DFT results

ordered In0.75Ga0.25Te (space group No. 97) by DFT-PBEsol => atomic volume 29.4 A^3/atom
Sn2CGe (space group No. 6) by DFT-PBEsol => atomic volume 19.2 A^3/atom
BaSrZrHfO6 (space group F-43m) by DFT-r2SCAN => atomic volume 14.4 A^3/atom
beta′-NbRu, at a pressure of 15 GPa by PET-OMat-S (machine-learned potential) => atomic volume 15.2 A^3/atom; vs measured: NbRu (P4/mmm) at ambient pressure: volume = 15.88 Å³/atom (diffraction)